Simulation summary

rocksalt InAs [Fm-3m], under 4 GPa by LAK → cell volume per atom 22.9 Å3/atom; vs lab value: InAs (F-43m) at ambient pressure: volume = 27.79 Å³/atom (diffraction)
ScIrPdB₂ [I-4m2] by HSE06 → bulk modulus K 235 GPa
KAg₂TlSe₂ [P-3m1] by LDA → theoretical Eg 0.00 eV
ScMoFe [Imma] by SevenNet-0 (machine-learned potential) → cell volume per atom 16.6 Å3/atom
FeMnPtAu₅ [Pmm2] by HISS → density of states within about 0.2 eV of the Fermi energy 0.276 states/eV per atom, spin polarization P close to the Fermi level -12.24 %, largest on-site spin moment 4.570 μ_B
InSe [P6₃mc] by rVV10 → cell volume per atom 30.8 Å3/atom
CuSn₃Zn₂O₆ [Cmm2] by HSE06+D3(BJ) → theoretical Eg 1.49 eV
ordered ZnS₀.₂₅Se₀.₇₅ [Pmm2] by PBEsol → cell volume per atom 21.5 Å3/atom